Simulation summary

MnLaBaO₄ (P4/nmm) | r²SCAN+U+rVV10 | formation energy per atom -3.01 eV/atom
BaCe2EuO6 (R3) | r2SCAN meta-GGA | formation energy per atom -3.42 eV/atom
Co₂LiGe (Fm3̄m) | r2SCAN meta-GGA | formation energy per atom -0.07 eV/atom
LiCo2InS4 (P-3m1) | r²SCAN+rVV10 | cell volume per atom 18.4 Å3/atom
SrGeB2Se6 (P1) | HSEsol | magnetization M 0.00 μ_B/atom
Pt₅Sc₂Pa₂Lu (Cmcm) | r2SCAN meta-GGA | magnetization M 0.00 μ_B/atom
Cd₂Gd (P6/mmm) | r2SCAN meta-GGA | largest atomic magnetic moment 7.36 μ_B | μ_0M 1.22 T | abs((N_↑ − N_↓)/(N_↑ + N_↓)) at E_F 26 % | lowest energy among non-FM spin configurations, referenced to FM 22 meV per magnetic atom
FeCuF₆ (R3̄) | r2SCAN meta-GGA | calculated density 4.00 g cm⁻³ | ΔE vs. competing phases -29 meV per atom | cohesion energy 3.89 eV/atom
strontium metatantalate (P3̄1m) | r2SCAN meta-GGA | calculated direct gap E_g^dir 4.95 eV; vs experiment: SrTa2O6 (orthorhombic, Pnma): band gap 4.4 eV
ScGa5(BO3)6 (P-1) | r2SCAN meta-GGA | calculated density 4.69 g cm⁻³ | ΔE vs. competing phases 6 meV per atom | cohesion energy 6.04 eV/atom
Rb4NiO3 (R3) | r2SCAN meta-GGA | formation energy per atom -1.14 eV/atom
NaCu3TiS4 (P-43m) | DFT (PBE) | formation energy per atom -0.82 eV/atom
Mn₂RbF₇ (Cmce) | the learned potential PET-OMATPES, at its own relaxed structure and not DFT's | MLIP-relaxed volume 12.78 Å3/atom | formation energy from a machine learning potential at its own optimized geometries -2.848 eV/atom | MLIP energy above competing phases (MLIP-relaxed structures) 119 meV per atom
lithium orthoborate (P2₁/c) | r²SCAN+rVV10 | cell volume per atom 8.5 Å3/atom; vs experiment: volume 8.74 Å³/atom (diffraction)
IrPbLiF₆ (I4̄) | r2SCAN meta-GGA | magnetization M 0.00 μ_B/atom
D019 SnV₃ | DFT (PBE) | formation energy per atom -0.02 eV/atom; vs experiment: SnV3 (cubic, Pm-3n): formation enthalpy -66.9 kJ/mol (298 K)
Bi4MnS7 (C2/m) | r2SCAN meta-GGA | calculated direct gap E_g^dir 1.20 eV
CaBeC₂O₆ (C2) | HSE06 hybrid DFT | calculated direct gap E_g^dir 7.36 eV
La₂CN₃I (Cmmm) | HSE06 hybrid DFT | calculated direct gap E_g^dir 3.12 eV
RbZn3ScS5 (R3m) | HSEsol | calculated band gap E_g 2.77 eV
Sn₂KCsF₆ (Fm3̄m) | r2SCAN meta-GGA | calculated density 4.18 g cm⁻³ | ΔE vs. competing phases 181 meV per atom | cohesion energy 3.86 eV/atom
Sr₂Li₂BN₃ (R3̄m) | r²SCAN+rVV10 | formation energy per atom -0.94 eV/atom
cesium nonachlorodibismuthate (R3̄m) | r²SCAN+rVV10 | formation energy per atom -1.80 eV/atom
zinc aluminum telluride (C222₁) | r2SCAN meta-GGA | cell volume per atom 32.2 Å3/atom